Computed values

CrCu₂Pd (space group P4/mmm, #123), lattice fixed to that of CrPt₂Pd
functional: r2SCAN
remark: without LO-TO splitting
highest optical phonon frequency at Γ: 196 cm⁻¹

Rb2PdH6 (space group Fm-3m), +1.6% uniaxial strain along [110], other dimensions held
functional: PBEsol
remark: without LO-TO splitting
highest optical phonon frequency at Γ: 1948 cm⁻¹

Ge₁₀PbSn (space group Cm, #8)
functional: MACE-MPA-0 (machine-learned potential)
average volume per atom: 25.7 Å³/atom

wolframite-type gallium orthoniobate
functional: vdW-DF2
θD from the mean sound velocity: 523.1 K

Fe₅In (space group P3̄m1, #164)
functional: LDA
density of electronic states g(E) within roughly 0.2 eV on either side of the Fermi level: 0.731 states/eV per atom
spin polarisation in the vicinity of the Fermi level: -26.69 %
maximum spin magnetic moment on a single atom: 2.470 Bohr magnetons

BMg₂N₃Zn (space group P6₃/mmc, #194)
functional: LDA
reciprocal of the direction-averaged inverse hole effective mass: 0.436 m₀

PdLiIn2 (space group Fm-3m)
functional: MACE-MPA-0 (machine-learned potential)
enthalpy of formation: -0.46 eV atom⁻¹

MgPb2Ge2S5 (space group R3m)
functional: PBEsol
lowest zone-center optical phonon frequency (negative if imaginary): 15.89 cm⁻¹

AgAlZr₂ (space group P4/mmm, #123)
functional: BEEF-vdW
enthalpy of formation: -0.26 eV atom⁻¹

S₃SeTe₂Zn₆ (space group P3m1, #156)
functional: r2SCAN
reciprocal of the direction-averaged inverse hole effective mass: 0.319 m₀

GeYZn₂ (space group Amm2, #38)
functional: PET-OMat-S (machine-learned potential)
remark: without LO-TO splitting
highest optical phonon frequency at Γ: 216 cm⁻¹

As₂BiH₃Sr₃Zn₃ (space group R3, #146)
functional: HSE06
highest Γ-point phonon frequency of the simulation cell: 1224 cm⁻¹
energy relative to the composition-weighted average of SrZnBiH and SrZnAsH in their P3m1 forms: 8.921 meV per atom

Au₆Ga₃NbTa₂ (space group Cmmm, #65)
functional: HSE03
density of electronic states g(E) within roughly 0.4 eV on either side of the Fermi level: 0.403 states/eV per atom

GePb₃SSe₃ (space group Cm, #8)
functional: PET-MAD-S 1.6 (machine-learned potential)
enthalpy of formation: -0.54 eV atom⁻¹

IrMo₃Ti₄ (space group Pmmm, #47)
functional: PBEsol
bulk modulus B0: 204 GPa

Al₅AsP₂Sb₂ (space group P1, #1)
functional: r2SCAN
mass per unit volume: 3.532 g/cm^3
⟨dNN⟩: 2.448 Å
a-axis length: 5.792 Å
b-axis lattice constant: 7.070 Å
unit-cell parameter c: 7.102 Å
average distance from As to its 4 nearest neighbors: 2.474 Å

CrW3Sb8 (space group P422)
functional: SCAN
remark: not the ground state
magnetic moment: 0.28 μ_B/atom

Bi₃Br₄S₄Sb (space group P1, #1), ε_biax = +2.4% in the (100) plane, all other strains zero
functional: SevenNet-0+D3(BJ) (machine-learned potential)
lowest zone-center optical phonon frequency (negative if imaginary): 28.90 cm⁻¹

Ag₂Cl₆InNa (space group R3, #146), -4.5% (0001) biaxial strain
functional: r2SCAN
a-axis length: 6.503 Å
unit-cell parameter c: 19.28 Å
mass per unit volume: 3.996 g/cm^3
⟨dNN⟩: 2.572 Å
shortest Cl–neighbor distance in the first coordination shell: 2.520 Å
longest Cl–X distance (X = first-shell neighbor): 2.847 Å

zinc blende indium monobismuthide
functional: PBEsol
average volume per atom: 38.0 Å³/atom
observed: InBi (P4/nmm): volume = 29.88 Å³/atom (diffraction)

PRbS₃ (space group Immm, #71)
functional: SCAN+rVV10
average volume per atom: 26.7 Å³/atom

ordered YTe₀.₅S₀.₅ (space group R3m, #160)
functional: r2SCAN
mean carrier speed at the Fermi energy: 3.237 10⁵ m/s

InNY₃ (space group Pm3̄m, #221)
functional: PET-OMat-S (machine-learned potential)
average volume per atom: 22.4 Å³/atom

AlS₄W (space group Cmmm, #65)
functional: SevenNet-l3i5 (machine-learned potential)
average volume per atom: 19.4 Å³/atom

Mo2O3 (space group R-3c), +0.5% uniaxial strain along [11-20]
functional: HSE12s
density of electronic states g(E) within roughly 0.2 eV on either side of the Fermi level: 0.112 states/eV per atom

SrCaO2 (space group R-3m)
functional: PBEsol
average volume per atom: 15.2 Å³/atom

CGaZr₂ (space group R3̄m, #166)
functional: RPA@r2SCAN
total-energy difference E − E_R3m: -13.81 meV per atom

Au2InSn (space group R3m)
functional: PET-OMAD-S (machine-learned potential)
c44: 16.55 GPa
Poisson's ratio from the Hill-averaged bulk and shear moduli: 0.468
aggregate compressional wave velocity VP: 2.699 km/s
vt (polycrystal): 0.658 km/s
θD from the mean sound velocity: 79.33 K

N₃NbTaV (space group P3, #143)
functional: vdW-DF-cx
remark: doubtful: it includes the strain energy of another functional's geometry
enthalpy of formation: -1.28 eV atom⁻¹

Mo₂S₂Se₄W (space group Cm, #8), +2.4% axial strain in the [010] direction
functional: HISS+SOC
theoretical min. direct gap: 1.665 eV

CuInNi₂ (space group I4/mmm, #139)
functional: MS-B86bl
enthalpy of formation: -0.06 eV atom⁻¹

CuNb₃Ru₄ (space group I4/mmm, #139), -3.6% (001) biaxial strain
functional: MS1
remark: doubtful
density of electronic states g(E) within roughly 0.2 eV on either side of the Fermi level: 0.327 states/eV per atom